Simulation summary

DFT (PBE) run on rutile GeO2 in P42/mnm, -1% biaxial strain in the (001) plane finished: (001) out-of-plane strain = 0.633 %
GLLB-SC run on 6H-carborundum, +4.5% biaxial strain in the (0001) plane finished: hole effective mass mh* harmonically averaged over directions = 0.489 m_e; vs expt.: unstrained SiC (6H, P63mc): hole mass = 1 m_e
DFT (PBEsol) run on ordered Ga0.875Al0.125Sb in P-4m2, #115 finished: ΔEf = -0.12 eV/atom
DFT (PBEsol) run on L12 Ni3Fe finished: theoretical density = 9.086 g cm⁻³, mean nearest-neighbour (NN) spacing = 2.465 Å, a = 3.487 Å, average distance from the Fe site to its 12 nearest neighbors = 2.465 Å; vs expt.: a = 3.545 Å (AuCu3 I type (L1_2))
DFT (PBE) run on MgZn2O3 in P3m1, -0.75% biaxial strain in the (0001) plane finished: E(ε) − E(0) = 1.161 meV/atom, mean in-plane normal stress in the tension-positive convention = -1.850 GPa
LAK run on Ga5AlNSb5 in Cm, #8 finished: electronic DOS in a window of about ±0.4 eV centered on the Fermi energy = 0.154 states/eV per atom
SevenNet-l3i5 (machine-learned potential) run on Al2GeSiO7 in Cm, #8 (remark: without LO-TO splitting) finished: ω_max(Γ) = 1079 cm-1
DFT (LDA) run on CuGe2TiO5 in P3m1 finished: ΔEf = -1.59 eV/atom
DFT (PBE) run on ordered Ga0.6Al0.4Sb in I-4m2, #119 finished: a = 4.408 Å, lattice parameter c = 31.01 Å, theoretical density = 4.805 g cm⁻³, mean nearest-neighbour (NN) spacing = 2.694 Å
DFT (r2SCAN) run on strontium hafnium zirconium oxide (Sr3Hf2ZrO9) in P4/mmm, #123, -1.5% biaxial strain in the (001) plane finished: a = 4.058 Å, lattice parameter c = 12.45 Å, theoretical density = 6.924 g cm⁻³, mean nearest-neighbour (NN) spacing = 2.204 Å, minimum first-shell coordination distance d_min of Hf = 2.029 Å, longest center-to-vertex distance in the Hf coordination polyhedron = 2.064 Å
PET-OMat-S+D3(BJ) (machine-learned potential) run on Hf3Si3P8 in C2, #5 (remark: without LO-TO splitting) finished: ω_max(Γ) = 438 cm-1
DFT (r2SCAN) run on TiNbCo4 in R-3m finished: electronic DOS in a window of about ±0.4 eV centered on the Fermi energy = 1.328 states/eV per atom
MACE-MPA-0 (machine-learned potential) run on marcasite-type ruthenium diarsenide in Pnnm, #58, +1.6% biaxial strain in the (001) plane (remark: without LO-TO splitting) finished: ω_max(Γ) = 240 cm-1
DFT (PBEsol) run on potassium gold yttrium chloride (K2AuYCl6) in Fm-3m, #225 finished: calculated energy gap = 2.06 eV
DFT (PBE) run on molybdenum monophosphide in P-6m2, #187, +2% biaxial strain in the (0001) plane finished: volume per atom = 15.0 Å3/atom; vs expt.: unstrained MoP (P-6m2): volume = 14.35 Å³/atom (diffraction)
PBE0@PBE run on ordered WSe1.75S0.25 in Cm, #8, -1% biaxial strain in the (001) plane finished: calculated energy gap = 1.86 eV
revPBE run on In2AlP2Sb in Imm2, #44 finished: calculated direct gap Eg,dir = 0.179 eV
PBE+D4 run on InBP2 in P-4m2, #115, +1% biaxial strain in the (001) plane finished: volume per atom = 17.7 Å3/atom
DFT (LDA) run on yttrium gallium nitride (YGaN2) in P-4m2, #115 finished: calculated direct gap Eg,dir = 1.879 eV
DFT (PBEsol) run on TiIrCo2 in P4/mmm, +0.5% biaxial strain in the (110) plane finished: volume per atom = 12.1 Å3/atom
DFT (LDA) run on yttrium scandium gallium nitride (YSc2Ga2N5) in Imm2, #44, -0.8% uniaxial strain along [001] finished: hole effective mass mh* harmonically averaged over directions = 0.413 m_e, E(ε) − E(0) = 0.738 meV/atom, uniaxial tensile stress (negative in compression) = -2.736 GPa
HSE06@PBE run on SnGe2S3 in I4/mmm, #139 (remark: doubtful: the step to a band edge, which was taken from another method's bands, may not hold here) finished: calculated energy gap = 0.00 eV
DFT (LDA) run on silver palladium gold germanide (AgPd2AuGe2) in P3m1, #156 (remark: doubtful: it includes the strain energy of another functional's geometry) finished: ΔEf = -0.12 eV/atom
DFT (r2SCAN) run on Ru-Fe compound RuFe in Cmmm, #65, at 16 GPa finished: magnetization M = 1.90 μB/atom
DFT (PBEsol) run on HfZrS4 in P21/m finished: ΔEf = -1.59 eV/atom
DFT (r2SCAN) run on Ge2Si3C3Sn2 in R3m, #160 finished: calculated energy gap = 0.00 eV
DFT (PBE) run on Fe7Ni in Im-3m, +3% uniaxial strain along [110] finished: magnetization M = 2.29 μB/atom
DFT (LDA) run on ordered NbW0.5Mo0.5S4 in P3m1, #156 (remark: doubtful) finished: electronic DOS in a window of about ±0.4 eV centered on the Fermi energy = 0.351 states/eV per atom
DFT (PBEsol) run on barium tantalum oxide (BaTaO3) in Pm-3m, #221 finished: electronic DOS in a window of about ±0.2 eV centered on the Fermi energy = 0.229 states/eV per atom
DFT (PBEsol) run on zinc-blende SiGe in F-43m finished: volume per atom = 21.2 Å3/atom
DFT (LDA) run on α-trilithium nitride finished: hole effective mass mh* harmonically averaged over directions = 1.335 m_e
DFT (PBEsol) run on ordered GaAs0.8Sb0.2 in I-4m2, #119 (remark: doubtful: the gap is so narrow that the bands may be crossed or inverted) finished: calculated energy gap = 0.10 eV